Compound & Symmetry & Case & measured & Theory & Remark & Result \\
\hline
ZrY$_2$CaO$_6$ & R3, No. 146 & +6.75% shear strain between [0001] and [11-20] & - & DFT-HSE06 & - & mean nearest-neighbor separation 2.141 Å; minimum first-shell distance around Ca 2.251 Å; longest Ca–neighbour distance in the first coordination sphere 2.581 Å \\
post-perovskite MgGeO3 & Cmcm & +2% biaxial strain in the (100) plane & unstrained MgGeO3 (Pbca): optical gap = 5.68 eV (polycrystal, 295 K, diffuse reflectance) & DFT-HSE06 & - & calculated min. direct gap 4.438 eV; median ħω of optical transitions 12.41 eV \\
tin selenide & Pm-3m, No. 221 & - & SnSe (Pnma): formation enthalpy = -83.27 kJ/mol (298 K, Knudsen effusion mass spectrometry) & DFT-r2SCAN & - & E$_{form}$ -0.11 eV/atom \\
Ru$_3$MoTi$_4$ & P4/mmm, No. 123 & - & - & DFT-PBEsol & - & calculated band gap 0.00 eV \\
IrPb & P63/mmc & - & - & optB88-vdW & - & calculated band gap 0.00 eV \\
Al$_5$Ni$_3$Co$_3$Ge & Cmm2, No. 35 & on the lattice of Co3Ru3Al5Ge & - & PBEsol+DMFT & - & largest persistent d-electron local moment in the paramagnet 0.375 μB; maximum instantaneous local moment of a d shell 1.379 μB; quasiparticle mass enhancement 1/Z 1.589 \\
C10H7Br2NO3S & P-1 & - & - & DFT-r2SCAN & doubtful: it includes the strain energy of another functional's geometry & E$_{form}$ -0.26 eV/atom \\
GaTa$_8$P$_3$ & P422, No. 89 & - & - & DFT-r2SCAN & - & mass density 14.12 g cm⁻³; mean nearest-neighbor separation 2.562 Å; lattice parameter a 6.054 Å; lattice parameter c 5.166 Å; ⟨d⟩ from the Ga site to its 10 NNs 2.638 Å \\